With rev-vdW-DF2, we obtain for tetragonal lithium gold antimonide LiAuSb (P4222) an energy of formation of -0.15 eV/atom.

Calculations on marcasite-type RuP2 with AM05 yield an energy of formation of -0.69 eV/atom.

With PET-OMAD-S (machine-learned potential), we obtain for cubic ordered NaBr0.75Cl0.25 (Pm-3m) an energy of formation of -1.70 eV/atom.

Calculations on MgAl2ZrO6 (P4/mmm) with PBE (remark: doubtful: it includes the strain energy of another functional's geometry) yield an energy of formation of -2.67 eV/atom.

Calculations on cubic perovskite BaRuO3 with PBE (remark: doubtful) yield an energy of formation of -1.74 eV/atom.

With r²SCAN+rVV10, we obtain for cubic Mg-Pt compound MgPt (Pm-3m) (remark: doubtful: it includes the strain energy of another functional's geometry) an energy of formation of -0.88 eV/atom. In the lab, MgPt (P213) shows a formation enthalpy of -0.816 eV per atom (give or take 0.022, at 298 K, by solution calorimetry).

With PBE, we obtain for tetragonal copper chromium tin sulfide Cu2CrSnS4 (I-42m) an energy of formation of -0.34 eV/atom.

With PW91, we obtain for cubic Ba-Bi compound BaBi3 (Pm-3m) an energy of formation of -0.55 eV/atom.

Calculations on orthorhombic AlBN2 (Pmn21) with PBEsol yield an energy of formation of -1.16 eV/atom.

Calculations on orthorhombic hafnium zirconium oxide Hf2ZrO6 (Immm) with LDA (remark: doubtful: it includes the strain energy of another functional's geometry) yield an energy of formation of -3.90 eV/atom.

Calculations on monoclinic Ga8Te3Se3S2 (Pm) with PBE+D3 (remark: doubtful: it includes the strain energy of another functional's geometry) yield an energy of formation of -0.51 eV/atom.

Calculations on h-MgO (P63/mmc) with RPBE yield an energy of formation of -2.64 eV/atom. As measured, MgO (periclase, Fm-3m) has a formation enthalpy of -143.84 kcal/mol.

Calculations on rhombohedral yttrium scandium nitride Y3Sc4N7 (R-3m) (ordering with R-3m symmetry, 14% of pairs unlike) with MACE-MPA-0+D3(BJ) (machine-learned potential) yield an energy of formation of -1.97 eV/atom.

Calculations on rhombohedral Mn2Co4SiSb (R-3m) with LDA yield an energy of formation of -0.18 eV/atom.

With PBEsol, we obtain for orthorhombic ordered Cd0.75Zn0.25F2 (Cmmm) an energy of formation of -2.17 eV/atom.

Calculations on trigonal cesium barium hafnium sulfide Cs2BaHfS4 (P-3m1) with PET-OMat-S (machine-learned potential) yield an energy of formation of -1.29 eV/atom.